First-principles data

CsBeBN2 (Cc) by r2SCAN+rVV10 → ΔE_f -1.06 eV atom⁻¹
dinickel boride (I4/mcm, no. 140) by r2SCAN+rVV10 → ΔE_f -0.30 eV atom⁻¹; vs measured: formation enthalpy = -63.8 kJ/mol (tetragonal, 298 K)
Li3RhF6 (R3) by DFT (r2SCAN) → ΔE_f -2.65 eV atom⁻¹
Ba2InO3Cl (P4/nmm, no. 129) by DFT (r2SCAN) → ΔE_f -2.59 eV atom⁻¹
Rh2In2Sn (Immm, no. 71) by DFT (r2SCAN) → ΔE_f -0.44 eV atom⁻¹
ordered Sn0.5Ge0.5O (C2, no. 5) by vdW-DF3-opt2 → ΔE_f -1.36 eV atom⁻¹
Zr2CBi2 (P-3m1, no. 164) by DFT (r2SCAN) → ΔE_f -0.66 eV atom⁻¹
SrCaZnF6 (Cmcm, no. 63) by DFT (r2SCAN) → ΔE_f -3.64 eV atom⁻¹
CaRuF6 (R-3, no. 148) by DFT (r2SCAN) → ΔE_f -2.84 eV atom⁻¹
CsNb2S4 (Pmm2, no. 25) by DFT (r2SCAN) → ΔE_f -1.46 eV atom⁻¹
La2GeCl2 (R-3m, no. 166) by r2SCAN+rVV10 → ΔE_f -2.00 eV atom⁻¹
Pd6Bi2As (P-62m) by DFT (r2SCAN) → ΔE_f -0.26 eV atom⁻¹
ScCu3 (I4/mmm, no. 139) by DFT (r2SCAN) → ΔE_f -0.15 eV atom⁻¹
Tl2AlSe2Br (Cmme, no. 67) by HSE06+D3 → ΔE_f -0.82 eV atom⁻¹
samarium sesquioxide (Cmc21, no. 36) by DFT (r2SCAN) → ΔE_f -3.69 eV atom⁻¹; vs measured: Sm2O3 (phase not stated): formation enthalpy = -1810 kJ/mol, or -3.752 eV/atom
Li3AgTe2 (Ia-3, no. 206) by DFT (r2SCAN) → ΔE_f -0.92 eV atom⁻¹
NaScS2 (R-3m, no. 166) by DFT (r2SCAN) → ΔE_f -2.02 eV atom⁻¹
Hf3Al (Pm-3m) by DFT (PBE) → ΔE_f -0.23 eV atom⁻¹
HoZrSb (I4/mmm, no. 139) by r2SCAN+rVV10 → ΔE_f -0.93 eV atom⁻¹
Tl2PbSe2 (P-3m1, no. 164) by HSE06+D3 → ΔE_f -0.45 eV atom⁻¹
BiTeCl (P63mc) by r2SCAN+rVV10 → ΔE_f -0.72 eV atom⁻¹; vs measured: formation enthalpy = -165 kJ/mol (give or take 0.023, at 298 K, from vapour pressures)
HgWO4 (C2/c) by r2SCAN+D4 → ΔE_f -1.73 eV atom⁻¹; vs measured: formation enthalpy = -937 kJ/mol (298 K)
Li4CaCdO4 (P-3m1, no. 164) by DFT (r2SCAN) → ΔE_f -2.07 eV atom⁻¹
Rh2BeTe (P4/nmm, no. 129) by DFT (PBE) → ΔE_f -0.43 eV atom⁻¹
magnesium gallium selenide (P-42m, no. 111) by HSE06+D3 → ΔE_f -0.90 eV atom⁻¹
PbS2O6F2 (P-3, no. 147) by optB86b-vdW → ΔE_f -1.55 eV atom⁻¹
hexagonal germanium(IV) oxide, non-spin-polarized by HSE06+D3 → ΔE_f -1.71 eV atom⁻¹; vs measured: GeO2 (hexagonal, P3121): formation enthalpy = -1.917 eV/atom
Bi2MnO6 (P-31c) by r2SCAN+U → ΔE_f -1.39 eV atom⁻¹
AcOSe (Cmce) by DFT (r2SCAN) → ΔE_f -2.83 eV atom⁻¹
BaRu2AsP (P4/mmm, no. 123) by DFT (r2SCAN) → ΔE_f -0.95 eV atom⁻¹
NpAl4 (Imma, no. 74) by DFT (r2SCAN) → ΔE_f -0.31 eV atom⁻¹
BaZnSbF (P4/nmm) by r2SCAN+rVV10 → ΔE_f -2.03 eV atom⁻¹